Relaxed structures from a DFT study of Y on Al's site in MgAl2O4 (Fd-3m)

They can include metastable forms and reference structures, such as a clean host or a free molecule. Learned potentials proposed many of the starting structures, and made any amorphous part.

A periodic cell (Al23Mg12O48Y, charge +1, net moment 1 μB), relaxed in HSE06 with forces of up to 0.16 eV/Å left:
84
Lattice="-8.0847 -4.0424 4.0424 -4.0424 4.0424 8.0847 -4.0424 8.0847 -4.0424" pbc="T T T"
Al -4.001 6.135 -1.937
O -5.926 6.152 -1.923
O -9.939 3.99 -0.122
O -4.17 6.196 -0.056
O -5.973 7.958 -0.114
Al -2.025 2.021 0.008
Al -8.06 4.099 -0.035
Al -6.063 6.067 -0.006
O -3.925 1.906 0.116
O -6.174 4.138 0.1
O -7.959 5.933 0.052
Mg -7.037 0.974 1.046
Mg -11.169 5.015 0.98
Mg -7.073 9.109 0.96
O -7.97 4.107 1.838
O -3.931 0.105 1.908
O -2.137 1.906 1.914
O -6.206 5.949 1.916
Al -8.137 5.988 1.942
O -8.261 7.89 1.905
Al -2.028 -0.001 2.021
O -10.166 1.977 1.956
Al -4.038 2.022 2.019
Al -6.059 4.029 2.018
O -5.945 2.133 2.127
O -4.155 3.942 2.126
O -10.042 6.122 2.084
O -8.166 -0.105 2.173
Al -10.025 0.078 2.154
O -12.251 3.958 2.177
Mg -5.055 -1.001 3.029
Mg -4.968 7.006 2.976
Mg -9.047 3.089 3.081
O -8.262 5.931 3.85
O -8.213 -1.93 3.912
O -4.155 2.14 3.92
O -5.947 3.924 3.928
O -10.184 7.893 3.871
O -9.951 -0.106 3.989
Al -6.058 2.019 4.043
Al -4.039 4.037 4.034
Al -10.176 5.974 3.993
Y -8.066 8.066 4.036
Al -8.073 -0.003 4.059
O -6.204 0.107 4.117
Al -12.161 4.035 4.065
O -7.958 1.925 4.17
O -10.265 4.115 4.166
O -12.066 5.922 4.156
O -5.842 8.338 4.201
O -7.904 10.224 4.231
Mg -11.109 1.011 5.058
Mg -7.059 5.003 5.07
Mg -11.155 9.096 5.068
O -7.99 0.103 5.934
O -3.935 4.161 5.946
O -10.212 5.954 5.933
Al -6.12 -0.053 5.986
O -6.153 1.878 5.966
O -12.018 4.158 5.956
Al -12.144 6.033 6.03
Al -8.08 2.014 6.071
Al -10.099 4.036 6.067
O -5.968 6.23 6.142
O -9.996 2.129 6.184
O -8.191 3.92 6.185
O -14.069 6.177 6.205
O -12.228 7.918 6.187
O -7.866 8.275 6.17
Mg -9.097 -1.013 7.061
Mg -5.071 3.071 7.06
Mg -9.087 7.056 7.101
O -8.195 2.127 7.977
O -9.992 3.929 7.974
O -12.247 6.079 7.963
Al -10.095 2.017 8.084
Al -8.085 4.038 8.089
Al -14.143 6.22 8.136
O -10.207 0.1 8.197
O -12.001 1.901 8.202
O -6.18 4.161 8.192
O -10.204 1.905 9.99
Al -10.117 0.004 10.087
Al -12.125 2.023 10.102

A periodic cell (Al23Mg12O48Y, charge +2), relaxed in HSE06 with forces of up to 0.27 eV/Å left:
84
Lattice="-8.0847 -4.0424 4.0424 -4.0424 4.0424 8.0847 -4.0424 8.0847 -4.0424" pbc="T T T"
Al -6.052 8.051 -2.024
O -5.881 6.114 -1.94
Al -3.965 6.167 -1.93
O -3.826 4.217 -1.759
O -9.962 4.015 -0.113
O -4.125 6.205 -0.055
O -5.941 7.912 -0.133
Al -8.069 4.043 -0.014
Al -6.038 6.011 -0.004
Al -2.015 1.984 0.064
O -6.186 4.108 0.107
O -3.907 1.88 0.16
O -7.932 5.972 0.152
Mg -6.891 9.209 0.891
Mg -7.113 1.017 1.012
Mg -11.115 5.078 0.995
O -10.139 1.817 1.827
O -3.917 0.056 1.927
O -7.969 4.07 1.879
O -6.123 5.813 1.905
O -2.128 1.862 1.96
Al -6.043 3.955 2.022
Al -7.999 5.913 2.038
Al -4.034 1.97 2.057
O -9.911 6.267 2.057
O -8.241 -0.09 2.151
O -5.946 2.075 2.151
O -4.147 3.881 2.155
O -12.197 3.963 2.165
Al -10.09 0.024 2.322
O -7.434 7.996 2.334
Mg -4.931 6.958 2.85
Mg -9.077 3.006 3.032
Mg -5.053 -1.017 3.072
O -6.382 8.165 3.384
O -10.369 7.908 3.828
O -8.21 -1.91 3.926
O -8.276 5.962 3.871
Al -8.091 0 4.05
O -4.158 2.102 3.961
O -5.947 3.888 3.953
Al -10.197 5.958 3.968
O -9.961 -0.128 4.081
Al -6.054 2.001 4.068
Al -12.146 4.042 4.063
Al -4.052 4.042 4.054
O -10.248 4.12 4.114
O -12.073 5.921 4.127
O -6.192 0.09 4.2
O -7.966 1.909 4.17
O -7.911 10.208 4.234
Y -8.361 8.086 4.322
Mg -11.138 0.992 5.108
Mg -7.054 5.015 5.058
Mg -11.234 9.177 5.073
O -8.122 0.127 5.919
O -11.992 4.213 5.943
O -3.951 4.196 5.949
O -10.186 6.012 5.883
Al -6.364 -0.025 6.048
O -6.163 1.833 6.003
Al -12.121 6.115 6.04
Al -8.147 2.057 6.059
Al -10.102 4.076 6.054
O -14.032 6.312 6.126
O -10.043 2.18 6.172
O -8.199 3.941 6.174
O -6.001 6.25 6.164
O -12.233 8.018 6.188
Mg -9.149 -0.993 7.098
Mg -5.057 3.07 7.055
Mg -9.113 6.991 7.192
O -12.278 6.154 7.934
O -8.243 2.162 7.951
O -10.01 3.986 7.961
Al -14.163 6.216 8.001
Al -10.14 2.072 8.079
Al -8.098 4.042 8.099
O -10.238 0.16 8.191
O -12.044 1.94 8.202
O -6.173 4.143 8.201
O -10.234 1.967 9.989
Al -10.105 0.086 10.087
Al -12.151 2.04 10.099

A periodic cell (Al23Mg12O48Y, charge -2, net moment 2 μB), relaxed in HSE06 with forces of up to 0.13 eV/Å left:
84
Lattice="-8.0847 -4.0424 4.0424 -4.0424 4.0424 8.0847 -4.0424 8.0847 -4.0424" pbc="T T T"
O -5.927 6.175 -1.951
Al -3.943 6.175 -1.946
O -3.729 4.379 -1.782
O -9.924 3.987 -0.159
Al -7.999 4.029 -0.109
O -4.195 6.236 -0.053
O -6.025 7.959 -0.125
Al -1.992 2.039 0.008
O -6.096 4.121 0.004
O -7.951 5.898 0.001
Al -6.053 6.029 -0.05
O -3.907 1.916 0.125
Mg -7.1 1.04 0.989
Mg -11.158 4.951 0.959
Mg -7.097 9.079 1.02
O -7.904 4.065 1.746
O -6.169 5.899 1.816
O -3.933 0.112 1.901
O -2.129 1.914 1.916
Al -8.13 5.951 1.902
O -8.263 7.832 1.927
Al -2.029 -0.005 2.022
Al -4.031 2.026 2.016
O -10.089 2.108 2.028
Al -6.036 4.03 1.955
O -10.107 6.123 2.011
Al -10.128 8.017 1.989
Al -9.967 0.155 2.149
O -5.925 2.127 2.12
O -4.131 3.936 2.122
O -8.094 -0.082 2.22
O -12.276 3.987 2.193
Mg -5.054 -1.001 3.037
Mg -8.977 3.27 3.14
Mg -5.178 7.02 3.125
O -8.443 5.624 3.674
O -4.14 2.144 3.931
O -5.944 3.934 3.924
O -10.19 7.833 3.854
O -8.165 -1.921 3.952
O -9.897 -0.082 4.023
Al -4.049 4.061 4.039
Al -10.215 5.951 3.986
Al -8.036 0.012 4.081
O -6.171 0.139 4.138
Al -6.048 2.045 4.052
Al -12.226 4.029 4.118
O -7.938 1.963 4.179
O -10.371 4.065 4.213
O -12.116 5.898 4.166
Y -7.955 7.864 4.161
O -7.849 10.21 4.268
Mg -11.128 1.04 5.017
Mg -7.088 5.173 5.029
Mg -11.097 9.079 5.02
O -7.979 0.139 5.945
O -10.301 5.899 5.948
O -6.133 1.893 5.984
O -12.112 4.121 6.021
O -3.92 4.159 5.954
Al -8.065 2.045 6.069
Al -10.162 4.03 6.081
Al -12.167 6.029 6.064
O -12.243 7.959 6.092
O -9.997 2.128 6.192
O -8.193 3.934 6.173
O -14.068 6.176 6.19
O -5.881 6.219 6.235
Mg -8.992 7.019 6.939
Mg -9.08 -1.001 7.063
Mg -5.016 3.034 7.101
O -12.17 6.236 7.922
O -8.186 2.144 7.977
O -9.995 3.937 7.986
Al -10.101 2.026 8.086
Al -8.078 4.061 8.068
O -10.215 0.112 8.184
O -11.992 1.916 8.21
O -6.163 4.159 8.197
Al -14.063 6.175 8.174
O -13.899 4.379 8.388
O -10.2 1.914 9.988
Al -10.096 -0.004 10.088
Al -12.109 2.039 10.125

A periodic cell (Al23Mg12O48Y, charge +1, net moment 1 μB), relaxed in HSE06:
84
Lattice="-8.0847 -4.0424 4.0424 -4.0424 4.0424 8.0847 -4.0424 8.0847 -4.0424" pbc="T T T"
O -5.918 6.162 -1.928
Al -3.988 6.161 -1.945
O -9.94 3.972 -0.127
O -4.164 6.202 -0.058
O -5.976 7.954 -0.11
Al -2.022 2.02 0.003
Al -8.046 4.041 -0.038
Al -6.061 6.062 -0.001
O -3.925 1.904 0.116
O -6.147 4.17 0.107
O -7.959 5.923 0.056
Mg -7.061 1.011 1.014
Mg -11.162 5 0.961
Mg -7.06 9.124 0.963
O -3.93 0.102 1.91
O -2.137 1.906 1.913
O -7.956 4.11 1.856
Al -8.135 5.963 1.942
O -6.205 5.963 1.926
O -8.278 7.882 1.895
Al -2.029 0.001 2.017
O -10.161 1.967 1.962
Al -4.04 2.019 2.02
Al -6.052 4.038 2.023
Al -10.016 0.06 2.108
O -5.943 2.134 2.127
O -4.151 3.937 2.13
O -10.046 6.114 2.078
O -8.154 -0.105 2.16
O -12.251 3.972 2.184
Mg -5.055 -1.014 3.02
Mg -5.004 7.043 3.018
Mg -9.045 3.082 3.079
O -8.275 5.933 3.849
O -10.229 7.882 3.846
O -8.21 -1.926 3.914
O -4.156 2.135 3.924
O -5.944 3.923 3.932
O -9.963 -0.105 3.97
Al -8.083 -0.002 4.041
Al -6.058 2.019 4.037
Al -4.036 4.041 4.037
Al -10.181 5.963 3.989
Y -8.082 8.083 4.042
O -6.202 0.102 4.113
Al -12.162 4.041 4.078
O -7.955 1.923 4.169
O -10.267 4.109 4.168
O -12.068 5.923 4.165
O -5.935 8.284 4.237
O -7.89 10.233 4.234
Mg -11.11 1.011 5.062
Mg -7.057 5.008 5.066
Mg -11.161 9.124 5.064
O -8.01 0.102 5.922
O -3.931 4.158 5.946
O -10.198 5.963 5.919
Al -6.148 -0.063 5.975
O -6.154 1.866 5.97
O -12.016 4.17 5.977
Al -8.087 2.019 6.066
Al -10.101 4.038 6.072
Al -12.125 6.062 6.062
O -12.234 7.954 6.148
O -9.996 2.133 6.181
O -8.192 3.923 6.18
O -14.051 6.161 6.206
O -5.969 6.215 6.155
O -7.886 8.284 6.188
Mg -9.103 -1.014 7.069
Mg -5.065 3.073 7.059
Mg -9.105 7.043 7.12
O -8.199 2.135 7.968
O -9.993 3.937 7.973
O -12.182 6.201 7.96
Al -10.104 2.02 8.084
Al -8.086 4.041 8.088
Al -14.069 6.161 8.136
O -10.213 0.102 8.194
O -12.008 1.904 8.199
O -6.178 4.158 8.193
O -10.211 1.906 9.987
Al -10.107 0.001 10.095
Al -12.121 2.02 10.101

A periodic cell (Al23Mg12O48Y, charge +2), relaxed in DD-RSH-CAM:
84
Lattice="-8.0847 -4.0424 4.0424 -4.0424 4.0424 8.0847 -4.0424 8.0847 -4.0424" pbc="T T T"
Al -6.055 8.053 -2.018
O -5.881 6.123 -1.935
Al -3.967 6.168 -1.93
O -9.955 4.019 -0.118
O -4.128 6.206 -0.06
O -5.934 7.916 -0.137
Al -8.062 4.043 -0.021
Al -6.038 6.014 -0.005
Al -2.019 1.981 0.07
O -6.186 4.11 0.105
O -3.909 1.876 0.165
O -7.927 5.965 0.154
Mg -6.882 9.216 0.891
Mg -7.114 1.016 1.015
Mg -11.117 5.077 0.994
O -10.141 1.813 1.827
O -3.918 0.063 1.927
O -7.965 4.067 1.872
O -6.128 5.804 1.898
O -2.136 1.86 1.958
Al -6.04 3.955 2.02
Al -8 5.894 2.033
Al -4.038 1.971 2.058
O -9.91 6.271 2.058
O -8.247 -0.093 2.163
O -5.945 2.081 2.157
O -4.152 3.88 2.161
O -12.199 3.958 2.169
Al -10.092 0.027 2.337
O -7.401 8.002 2.328
Mg -4.931 6.951 2.84
Mg -9.076 3.008 3.034
Mg -5.055 -1.017 3.073
O -6.375 8.158 3.351
O -10.35 7.905 3.824
O -8.219 -1.908 3.927
O -8.278 5.957 3.861
O -4.16 2.104 3.958
O -5.945 3.883 3.952
Al -10.196 5.957 3.969
O -9.962 -0.13 4.082
Al -8.097 0 4.056
Al -6.057 2.001 4.07
Al -12.143 4.042 4.06
Al -4.055 4.042 4.056
O -10.252 4.125 4.116
O -12.066 5.92 4.13
O -6.204 0.092 4.206
O -7.968 1.907 4.179
O -7.901 10.212 4.236
Y -8.332 8.085 4.293
Mg -11.138 0.994 5.112
Mg -7.057 5.01 5.061
Mg -11.229 9.171 5.067
O -8.123 0.13 5.922
O -11.989 4.21 5.936
O -3.95 4.201 5.947
O -10.192 6.003 5.883
O -6.173 1.83 6
Al -12.121 6.112 6.04
Al -6.378 -0.028 6.051
Al -8.153 2.061 6.063
Al -10.107 4.074 6.057
O -14.025 6.322 6.131
O -10.041 2.181 6.18
O -8.207 3.938 6.181
O -5.998 6.254 6.174
O -12.232 8.016 6.188
O -7.865 8.263 6.309
Mg -9.153 -0.995 7.098
Mg -5.059 3.075 7.059
Mg -9.108 6.997 7.188
O -12.281 6.162 7.929
O -8.248 2.165 7.953
O -10.01 3.979 7.962
Al -14.158 6.236 8.003
Al -10.142 2.071 8.082
Al -8.103 4.042 8.104
O -10.244 0.161 8.196
O -12.041 1.937 8.204
O -6.179 4.146 8.208
O -10.24 1.961 9.989
Al -10.103 0.087 10.083
Al -12.153 2.04 10.101

A periodic cell (Al23Mg12O48Y, charge +1, net moment 1 μB), relaxed in DD-RSH-CAM with forces of up to 0.14 eV/Å left:
84
Lattice="-8.0847 -4.0424 4.0424 -4.0424 4.0424 8.0847 -4.0424 8.0847 -4.0424" pbc="T T T"
Al -3.997 6.258 -1.974
O -5.907 6.175 -1.94
O -9.947 3.954 -0.119
O -4.155 6.185 -0.112
O -5.963 7.946 -0.122
Al -2.027 2.024 -0.01
Al -8.055 4.042 -0.034
Al -6.064 6.06 -0.011
O -3.921 1.895 0.12
O -6.159 4.175 0.117
O -7.957 5.916 0.062
Mg -7.053 1.009 1.014
Mg -11.147 5.031 0.957
Mg -7.059 9.11 0.95
O -3.925 0.108 1.908
O -2.143 1.918 1.902
O -7.958 4.121 1.861
Al -8.133 5.971 1.94
O -6.198 5.961 1.915
O -8.264 7.895 1.914
Al -2.038 0.018 2.016
O -10.188 1.937 1.966
Al -4.037 2.026 2.024
Al -6.054 4.048 2.027
Al -9.914 0.045 2.058
O -5.934 2.142 2.123
O -4.151 3.94 2.131
O -10.038 6.13 2.081
O -8.117 -0.113 2.171
O -12.254 4.011 2.177
Mg -5.053 -1.01 3.031
Mg -5.002 7.051 3.033
Mg -9.057 3.08 3.071
O -8.221 -1.913 3.91
O -9.989 -0.097 3.91
O -4.155 2.14 3.917
O -5.934 3.919 3.928
O -8.278 5.941 3.856
O -10.221 7.888 3.857
Al -8.069 0.004 4.046
Al -6.054 2.019 4.039
Al -4.029 4.04 4.037
Al -10.189 5.984 3.989
Y -8.085 8.079 3.985
O -6.201 0.109 4.132
Al -12.164 4.054 4.082
O -7.954 1.922 4.163
O -10.275 4.12 4.16
O -12.07 5.915 4.172
O -5.946 8.273 4.257
O -7.893 10.22 4.26
Mg -11.105 1.018 5.062
Mg -7.059 5.001 5.059
Mg -11.168 9.105 5.056
O -8.012 0.108 5.907
O -3.923 4.156 5.948
O -10.218 5.944 5.918
Al -6.149 -0.054 5.994
O -6.164 1.877 5.964
O -12.016 4.156 5.967
Al -8.085 2.021 6.063
Al -10.107 4.028 6.061
Al -12.136 6.056 6.061
O -5.95 6.217 6.146
Al -14.142 8.078 6.058
O -9.992 2.135 6.183
O -8.197 3.92 6.181
O -14.052 6.154 6.215
O -12.243 7.949 6.16
O -7.921 8.245 6.275
Mg -9.093 -1.012 7.071
Mg -5.065 3.075 7.065
Mg -9.216 6.944 7.205
O -8.205 2.139 7.965
O -9.987 3.938 7.965
O -12.181 6.205 7.964
Al -10.099 2.016 8.086
Al -8.085 4.032 8.088
Al -14.058 6.143 8.133
O -10.214 0.102 8.201
O -11.995 1.9 8.207
O -6.181 4.169 8.193
O -10.206 1.897 9.991
Al -12.102 2.004 10.104

A periodic cell (Al23Mg12O48Y), relaxed in DD-RSH-CAM:
84
Lattice="-8.0847 -4.0424 4.0424 -4.0424 4.0424 8.0847 -4.0424 8.0847 -4.0424" pbc="T T T"
Al -6.066 8.08 -2.019
Al -3.987 6.139 -1.94
O -5.924 6.164 -1.923
O -9.937 3.959 -0.131
O -4.168 6.214 -0.06
O -5.974 7.954 -0.116
Al -2.02 2.021 0.002
Al -8.044 4.041 -0.04
Al -6.061 6.062 -0.001
O -3.923 1.9 0.122
O -6.149 4.17 0.114
O -7.955 5.91 0.058
Mg -7.078 1.011 1.014
Mg -11.156 4.987 0.967
Mg -7.074 9.102 0.967
O -3.929 0.105 1.909
O -2.139 1.903 1.911
O -7.952 4.122 1.854
Al -8.135 5.985 1.938
O -6.199 5.96 1.921
O -8.282 7.883 1.894
O -10.159 1.968 1.965
Al -4.04 2.02 2.02
Al -6.056 4.044 2.017
Al -10.03 0.057 2.094
O -5.941 2.136 2.129
O -4.151 3.934 2.131
O -10.048 6.113 2.075
O -8.161 -0.114 2.172
O -12.255 3.959 2.186
Mg -5.055 -1.014 3.036
Mg -5.008 7.064 3.032
Mg -9.051 3.094 3.073
O -8.282 5.93 3.842
O -10.23 7.882 3.842
O -8.21 -1.934 3.914
O -4.157 2.14 3.918
O -5.938 3.921 3.926
O -9.952 -0.114 3.962
Al -8.082 -0.002 4.041
Al -6.06 2.018 4.038
Al -4.033 4.041 4.035
Al -10.186 5.985 3.989
Y -8.082 8.083 4.041
O -6.213 0.111 4.121
Al -12.163 4.041 4.08
O -7.955 1.931 4.169
O -10.27 4.122 4.171
O -12.066 5.91 4.169
O -5.935 8.284 4.241
O -7.883 10.236 4.241
Mg -11.11 1.011 5.046
Mg -7.066 5.007 5.058
Mg -11.157 9.102 5.05
O -8.003 0.111 5.911
O -3.925 4.16 5.939
O -10.203 5.96 5.925
Al -6.134 -0.06 5.99
O -6.163 1.884 5.961
O -12.01 4.17 5.975
Al -8.085 2.018 6.064
Al -10.107 4.044 6.068
Al -12.125 6.062 6.062
O -12.24 7.954 6.15
Al -14.143 8.08 6.057
O -9.995 2.136 6.183
O -8.198 3.921 6.186
O -14.046 6.164 6.2
O -5.959 6.198 6.164
O -7.883 8.284 6.189
Mg -9.087 -1.014 7.069
Mg -5.056 3.074 7.067
Mg -9.091 7.064 7.116
O -8.206 2.14 7.967
O -9.993 3.934 7.972
O -12.183 6.214 7.956
Al -10.104 2.02 8.084
Al -8.089 4.041 8.09
Al -14.064 6.139 8.136
O -10.214 0.105 8.195
O -12.002 1.9 8.201
O -6.184 4.16 8.199
O -10.213 1.903 9.984
Al -12.122 2.021 10.103

A periodic cell (Al23Mg12O48Y, charge -1, net moment 1 μB), relaxed in DD-RSH-CAM with forces of up to 0.19 eV/Å left:
84
Lattice="-8.0847 -4.0424 4.0424 -4.0424 4.0424 8.0847 -4.0424 8.0847 -4.0424" pbc="T T T"
Al -3.977 6.122 -1.952
Al -6.064 8.069 -2.019
O -5.928 6.162 -1.929
O -9.93 3.968 -0.142
Al -8.027 4.04 -0.069
O -4.184 6.202 -0.066
O -5.988 7.948 -0.12
Al -1.993 2.022 0.015
O -7.959 5.902 0.036
Al -6.061 6.046 -0.016
O -3.909 1.901 0.124
O -6.138 4.154 0.079
Mg -7.093 1.018 1
Mg -11.162 4.964 0.965
Mg -7.072 9.095 0.983
O -7.946 4.095 1.813
O -3.924 0.109 1.905
O -2.131 1.903 1.914
O -6.192 5.924 1.864
Al -8.156 5.955 1.917
O -8.272 7.859 1.893
O -10.155 2.012 2.017
Al -4.033 2.02 2.017
Al -6.049 4.041 1.995
O -10.087 6.127 2.021
Al -9.995 0.08 2.114
O -5.93 2.133 2.119
O -4.139 3.931 2.125
O -8.127 -0.108 2.198
O -12.265 3.95 2.187
Mg -5.055 -1.008 3.034
Mg -9.036 3.15 3.106
Mg -5.104 7.043 3.105
O -8.43 5.788 3.766
O -10.197 7.852 3.839
O -8.175 -1.921 3.946
O -4.144 2.141 3.918
O -5.93 3.913 3.913
O -9.93 -0.1 3.989
Al -6.051 2.028 4.041
Al -4.032 4.049 4.034
Al -10.225 5.972 3.962
Al -8.062 0.007 4.06
O -6.194 0.132 4.124
Al -12.189 4.017 4.099
Y -7.96 7.942 4.054
O -7.942 1.947 4.172
O -10.331 4.093 4.187
O -12.087 5.897 4.167
O -7.858 10.202 4.247
Mg -11.108 1.03 5.044
Mg -7.034 5.12 4.994
Mg -11.117 9.086 5.022
O -7.993 0.134 5.924
O -3.908 4.154 5.946
O -10.222 5.943 5.926
Al -6.116 -0.058 6.003
O -6.149 1.89 5.965
O -12.048 4.15 6.002
Al -14.131 8.077 6.046
Al -8.067 2.045 6.06
Al -10.12 4.047 6.068
Al -12.136 6.049 6.066
O -12.235 7.961 6.123
O -9.982 2.145 6.185
O -8.182 3.949 6.168
O -14.042 6.179 6.187
O -5.9 6.18 6.246
O -7.857 8.283 6.203
Mg -9.08 -1.007 7.063
Mg -5.031 3.046 7.083
Mg -9.078 7.048 7.093
O -12.16 6.244 7.939
O -8.188 2.15 7.963
O -9.983 3.94 7.973
Al -10.096 2.028 8.082
Al -8.074 4.051 8.074
O -10.208 0.113 8.186
O -11.983 1.901 8.209
O -6.167 4.151 8.212
Al -14.06 6.167 8.159
O -13.911 4.377 8.336
O -10.203 1.904 9.984
Al -12.11 2.019 10.125

A periodic cell (Al23Mg12O48Y, charge -2, net moment 2 μB), relaxed in DD-RSH-CAM:
84
Lattice="-8.0847 -4.0424 4.0424 -4.0424 4.0424 8.0847 -4.0424 8.0847 -4.0424" pbc="T T T"
O -5.927 6.178 -1.944
Al -3.941 6.173 -1.949
O -3.724 4.388 -1.785
O -9.928 3.978 -0.16
Al -8.004 4.028 -0.1
O -4.193 6.24 -0.062
O -6.013 7.956 -0.131
Al -1.99 2.036 0.008
O -6.106 4.126 0.011
O -7.95 5.895 0.01
Al -6.051 6.029 -0.048
O -3.901 1.908 0.13
Mg -7.098 1.041 0.991
Mg -11.157 4.96 0.96
Mg -7.094 9.077 1.009
O -7.902 4.073 1.75
O -6.17 5.893 1.809
O -3.929 0.114 1.901
O -2.131 1.91 1.913
Al -8.132 5.951 1.903
O -8.267 7.83 1.918
Al -2.027 -0.006 2.021
Al -4.03 2.026 2.014
O -10.092 2.109 2.025
Al -6.035 4.031 1.957
O -10.111 6.128 2.007
Al -10.13 8.014 1.987
Al -9.969 0.157 2.148
O -5.92 2.133 2.121
O -4.133 3.933 2.124
O -8.102 -0.083 2.221
O -12.277 3.978 2.189
Mg -5.053 -1.004 3.036
Mg -8.983 3.262 3.134
Mg -5.165 7.022 3.126
O -8.452 5.635 3.665
O -10.199 7.83 3.85
O -4.142 2.144 3.924
O -5.936 3.925 3.92
O -8.166 -1.916 3.951
O -9.896 -0.083 4.015
Al -4.047 4.058 4.04
Al -10.214 5.951 3.985
Al -8.04 0.017 4.077
O -6.179 0.142 4.141
Al -6.047 2.046 4.051
Al -12.217 4.028 4.113
O -7.931 1.965 4.186
O -10.367 4.073 4.215
O -12.107 5.895 4.167
Y -7.959 7.871 4.158
O -7.849 10.213 4.268
Mg -11.125 1.041 5.019
Mg -7.092 5.171 5.025
Mg -11.108 9.077 5.023
O -7.976 0.142 5.938
O -10.308 5.893 5.947
O -6.137 1.89 5.979
O -12.106 4.126 6.011
O -3.913 4.159 5.952
Al -8.066 2.046 6.07
Al -10.16 4.032 6.082
Al -12.165 6.029 6.066
O -12.248 7.957 6.104
O -9.996 2.133 6.196
O -8.197 3.926 6.182
O -14.061 6.178 6.19
O -5.869 6.216 6.248
Mg -8.991 7.022 6.952
Mg -9.081 -1.004 7.064
Mg -5.018 3.04 7.099
O -12.178 6.24 7.924
O -8.193 2.144 7.974
O -9.992 3.933 7.984
Al -10.103 2.026 8.087
Al -8.077 4.058 8.07
O -10.216 0.114 8.188
O -11.986 1.908 8.216
O -6.165 4.159 8.204
Al -14.066 6.173 8.176
O -13.902 4.388 8.393
O -10.204 1.91 9.986
Al -10.096 -0.006 10.09
Al -12.109 2.036 10.128

A periodic cell (Al23Mg12O48Y, charge +1, net moment 1 μB), relaxed in DD-RSH-CAM with forces of up to 0.15 eV/Å left:
84
Lattice="-8.0847 -4.0424 4.0424 -4.0424 4.0424 8.0847 -4.0424 8.0847 -4.0424" pbc="T T T"
Al -6.065 8.076 -2.015
Al -3.989 6.139 -1.933
O -5.908 6.152 -1.927
O -9.945 4.011 -0.131
O -4.158 6.203 -0.055
O -5.963 7.946 -0.117
Al -2.018 2.002 0.028
Al -8.043 4.055 -0.044
Al -6.063 6.053 -0.013
O -3.914 1.899 0.131
O -6.159 4.151 0.105
O -7.952 5.914 0.053
Mg -7.062 1.015 1.021
Mg -11.166 5.029 0.979
Mg -7.067 9.104 0.957
O -7.967 4.116 1.846
O -3.922 0.1 1.911
O -10.156 1.93 1.938
O -2.131 1.895 1.922
O -6.205 5.937 1.902
Al -8.134 5.984 1.936
O -8.264 7.887 1.905
Al -4.037 2.014 2.026
Al -6.065 4.024 2.013
O -8.212 -0.098 2.142
O -5.941 2.134 2.132
O -4.16 3.939 2.137
O -10.041 6.129 2.086
Al -10.066 0.042 2.216
O -12.241 3.951 2.18
Mg -4.922 6.938 2.904
Mg -5.054 -1.012 3.031
Mg -9.052 3.079 3.069
O -8.264 5.942 3.845
O -8.214 -1.918 3.905
O -4.158 2.139 3.918
O -5.943 3.921 3.925
O -10.211 7.894 3.862
O -9.953 -0.118 4.012
Al -6.06 2.022 4.04
Al -4.037 4.032 4.038
Al -10.183 5.971 3.99
Y -8.137 8.079 4.04
Al -8.076 0.002 4.054
O -6.215 0.108 4.114
Al -12.157 4.043 4.07
O -7.958 1.923 4.172
O -10.262 4.12 4.167
O -12.059 5.916 4.165
O -5.854 8.238 4.186
O -7.862 10.222 4.23
Mg -11.107 1.007 5.073
Mg -7.064 5.003 5.065
Mg -11.171 9.11 5.065
O -7.991 0.109 5.923
O -3.932 4.166 5.94
O -10.206 5.958 5.927
Al -6.129 -0.056 5.977
O -6.159 1.876 5.961
O -12.01 4.176 5.964
Al -8.083 2.02 6.07
Al -10.095 4.049 6.071
Al -12.133 6.061 6.059
O -10.001 2.144 6.19
O -8.195 3.92 6.191
O -14.061 6.183 6.211
O -5.975 6.217 6.175
O -12.244 7.947 6.162
O -7.866 8.27 6.181
Mg -9.091 -1.01 7.071
Mg -5.06 3.073 7.06
Mg -9.089 7.048 7.12
O -8.207 2.139 7.97
O -9.993 3.939 7.975
O -12.237 6.183 7.966
Al -10.1 2.026 8.088
Al -8.086 4.039 8.096
Al -14.099 6.258 8.125
O -10.216 0.109 8.196
O -12.003 1.896 8.203
O -6.174 4.155 8.204
O -10.223 1.916 9.982
Al -10.108 0.018 10.082
Al -12.134 2.02 10.099
